First-principles data

| Crystal | Symmetry | Case | Functional | Computed Eg [eV] | expt. |
|---|---|---|---|---|---|
| Cd1 S1 Se1 Zn1 | #160 | -1.5% uniaxial strain along [0001] | PBE0 | 2.38 | Cd0.5Zn0.5S0.5Se0.5 (wurtzite, P63mc): band gap 2.43 eV (film, 300 K, optical transmission) |